* InRu in Pm-3m, Ti<sub>In</sub> center, 1/16 substitution: PET-OMat-S (machine-learned potential) substitution energy E<sub>sub</sub> -2.0 eV
* MnFePtGa (110) surface in F-43m, slab thickness = 8.5 Å: GGA-PBE magnetic moment 1.4 μB/atom
* β′-MoO<sub>3</sub>, W<sub>Mo</sub> center (site 2 of 2), 1/8 substitution: GGA-PBEsol a-axis lattice constant 7.345 Å, cell parameter along the b axis 7.589 Å, cell length c 10.71 Å, ⟨d⟩ from the doped site to its 6 NNs 1.934 Å, relative change in volume per atom -0.076 %
* GeC<sub>3</sub> (100) surface in Imm2, slab thickness = 5.7 Å: PET-OMat-S (machine-learned potential) γ<sub>surf</sub> 0.7 J m⁻²
* InF<sub>3</sub> (11-20) surface in R-3c, slab thickness = 8.1 Å: GGA-PBEsol ionisation energy 9.6 eV
* AuCuIn<sub>4</sub> (100) surface in I422, slab thickness = 6.8 Å: GGA-PBEsol γ<sub>surf</sub> 0.7 J m⁻²
* In<sub>2</sub>ScGa<sub>2</sub>AlN<sub>6</sub> in Cm: SevenNet-l3i5 (machine-learned potential) K<sub>0</sub> 148 GPa
* ScIn<sub>2</sub>Ga<sub>3</sub>Al<sub>6</sub>P<sub>12</sub> in P1: GGA-PBE computed energy band gap 1.6 eV
* SnSiGe2 in R3m, neutral Ge interstitial, 28-atom cell, from the pure elements: GGA-PBEsol energy of formation 2.2 eV
* Ga4AlAs5 in Cm, (11-20) surface, 6.0 Å film: GGA-PBEsol ionisation energy 5.1 eV
* TiSi in Cmmm, (010) surface, 16.8 Å film: GGA-PBE WF 3.6 eV
* Ni<sub>2</sub>GeSi (010) surface in Pmn2<sub>1</sub>, slab thickness = 5.4 Å: GGA-PBE γ<sub>surf</sub> 1.6 J m⁻²
* Si<sub>2</sub>GeSn (11-20) surface in P3m1, 6.2 Å thick hydrogen-passivated film: r²SCAN surface energy γ relative to the bulk crystal and gas-phase H<sub>2</sub> 0.197 J m⁻²
* FeSb<sub>2</sub> (110) surface in Pnnm, slab thickness = 8.6 Å: GGA-PBE (remark: doubtful) γ<sub>surf</sub> 1.0 J m⁻²
* ZrGeSi<sub>4</sub>N<sub>8</sub> in C2/m, V<sub>Zr</sub> (q = 0) center, 56-atom host supercell: GGA-PBEsol mean outward relaxation of the nearest neighbours around the defect -0.051 Å, max. displacement of host atoms 0.188 Å
* monoclinic Li<sub>2</sub>ZrO<sub>3</sub>, Zn<sub>Li</sub> center (site 2 of 2), 1/12 substitution: SCAN computed width of the largest electronic gap close to E<sub>F</sub> 4.245 eV, computed occupied-unoccupied gap 0.000 eV; vs experiment: undoped Li2ZrO3 (C2/c): smallest direct gap = 5.5 eV (powder, UV-vis diffuse reflectance)